Calculated properties

- orthorhombic Ba3O9Ti2Zr (space group Pmm2, No. 25): DFT (PBE) calculated electronic band gap 2.09 eV
- orthorhombic Co3Ir3MoTa (space group Amm2, No. 38): r2SCAN meta-GGA (remark: doubtful: it includes the strain energy of another functional's geometry) heat of formation -0.23 eV atom⁻¹
- tetragonal ordered BTa0.5Nb0.5O4 (space group I-4m2, No. 119), uniaxially strained by +1% along [110]: DFT-LDA avg. transverse strain εT -0.319 %
- trigonal Al10TaW (space group P312, No. 149), +2.4% [11-20] uniaxial strain, lateral dimensions fixed: r2SCAN meta-GGA (remark: doubtful) DOS within ~0.4 eV of EF 0.273 states/eV per atom
- Ge5Si9 (space group R3m): PET-MAD-S 1.6 (machine-learned potential) Voigt–Reuss–Hill shear modulus 49.75 GPa, Hill Young's modulus EH 123.8 GPa, elastic stiffness c11 154.8 GPa, elastic stiffness c12 48.31 GPa, elastic stiffness c13 38.80 GPa, elastic stiffness c33 162.7 GPa
- trigonal ordered Cd0.5Zn0.5Te (space group P3m1, No. 156), (0001) in-plane biaxial strain of +0.75%: CHGNet 0.3.0 (machine-learned potential) (remark: without LO-TO splitting) highest Γ-point phonon frequency 123 cm-1
- monoclinic As8GaSb7 (space group Pm, No. 6): PET-MAD-S 1.6 (machine-learned potential) lowest zone-centre optic mode frequency (negative when imaginary) 36.24 cm-1
- trigonal ordered Sn0.25Si0.75 (space group P3m1, No. 156), pressurized to 3 GPa: DFT (PBEsol) a 3.964 Å, lattice constant c 6.596 Å, density ρ 3.755 g/cm³, average nearest-neighbour interatomic distance 2.390 Å, shortest bond length from Sn to its first coordination sphere 2.497 Å, largest Sn–ligand distance in the first coordination shell 2.561 Å
- α-tin (space group Fd-3m, No. 227): DFT (PBE) cell volume per atom 36.8 A^3/atom [experiment: volume = 34.19 Å³/atom (diffraction)]
- monoclinic AlGaIn4P6 (space group Pm, No. 6), +3% [100] uniaxial strain, lateral dimensions fixed: HSE06@PBE calculated electronic band gap 1.28 eV
- orthorhombic ordered Al2Te0.5Se0.5P (space group Fmm2, No. 42), pressurized to 6 GPa: DFT-LDA DOS within ~0.2 eV of EF 0.322 states/eV per atom
- tetragonal Li2O6TaV (space group P4/m, No. 83): BLYP+U (remark: doubtful) me* 0.62 mₑ
- tetragonal AlAs6Ga2In3 (space group P-4m2, No. 115): DFT (PBEsol) (remark: without LO-TO splitting) highest Γ-point phonon frequency 355 cm-1
- Gd3ZnGe2 (space group Pnma): PBE+U highest spin moment of any atom 7.030 μ_B
- HfTa2NbC4 (space group P2/m): PET-OMAD-S (machine-learned potential) lowest zone-centre optic mode frequency (negative when imaginary) 98.09 cm-1
- tetragonal NiSb2Tl (space group P-4m2, No. 115): DFT (PBEsol) cell volume per atom 28.5 A^3/atom
- monoclinic O2SnSr (space group P21/m, No. 11), +2.25% shear, axes [001] and [010]: DFT (PBE) calculated electronic band gap 1.76 eV
- orthorhombic In2NP (space group Pmc21, No. 26): DFT (PBE) Voigt–Reuss–Hill shear modulus 36.88 GPa, Hill Young's modulus EH 96.23 GPa, Voigt-Reuss-Hill Poisson ratio ν_VRH 0.305, HV (empirical estimate) 5.569 GPa, longitudinal acoustic velocity (polycrystalline average) 4.889 km/s, polycrystalline transverse sound velocity 2.591 km/s
- Hf2CoNi2Si4 (space group Imm2), at 12 GPa: DFT (PBE) a 3.904 Å, unit-cell parameter b 6.753 Å, lattice constant c 9.362 Å, density ρ 8.686 g/cm³, average nearest-neighbour interatomic distance 2.368 Å, shortest bond length from Ni to its first coordination sphere 2.308 Å
- perovskite magnesium metagermanate, +3% [001] uniaxial strain, lateral dimensions fixed: MACE-MPA-0 (machine-learned potential) ΔE vs. the undeformed cell 8.520 meV per atom, uniaxial stress (+ tensile, − compressive) 9.216 GPa
- trigonal ordered Mg0.5Zn0.5S0.75Se0.25 (space group P3m1, No. 156), (0001) in-plane biaxial strain of -0.8%: HSE06 hybrid DFT calculated Eg^dir 3.056 eV
- HfVO4 (space group Cmmm), -1.5% biaxial strain in the (001) plane: DFT (PBEsol) (remark: doubtful) ΔE vs. the undeformed cell 5.582 meV per atom
- monoclinic CSiTaW (space group C2/m, No. 12), (001) in-plane biaxial strain of -1.2%: DFT (PBEsol) cell volume per atom 12.7 A^3/atom
- K4SnS4 (space group P-43m): DFT (PBEsol) bulk modulus K 19 GPa
- hexagonal ordered W0.5Mo0.5Ru3 (space group P-6m2, No. 187), -2.25% [1-100] uniaxial strain, lateral dimensions fixed: DFT (PBE) calculated electronic band gap 0.00 eV
- cubic N4Ni3 (space group Fd-3m, No. 227): optB88-vdW+U calculated electronic band gap 0.00 eV
- orthorhombic GaIn2S3 (space group Immm, No. 71): RPBE DOS within ~0.2 eV of EF 0.313 states/eV per atom
- monoclinic Ag3Ni3Sn2 (space group Pm, No. 6): DFT (PBE) DOS within ~0.2 eV of EF 0.511 states/eV per atom
- zinc-blende ZnS (space group F-43m, No. 216), (001) plane strained biaxially by +3%, remaining dimensions unchanged: PET-OMat-S (machine-learned potential) (remark: without LO-TO splitting) highest Γ-point phonon frequency 232 cm-1 [experiment: unstrained ZnS (F-43m): highest zone-centre phonon = 277 cm⁻¹ (Raman scattering at room temperature)]
- cubic ordered Ga0.75Al0.25N (space group P-43m, No. 215), (110) in-plane biaxial strain of +1%: DFT (PBE) cell volume per atom 12.0 A^3/atom
- orthorhombic Ge2NbTi (space group Pmm2, No. 25): WC cell volume per atom 16.3 A^3/atom
- SnZnSSe (space group P4/mmm): DFT (PBE) DOS within ~0.2 eV of EF 0.228 states/eV per atom, average vF 8.227 10⁵ m/s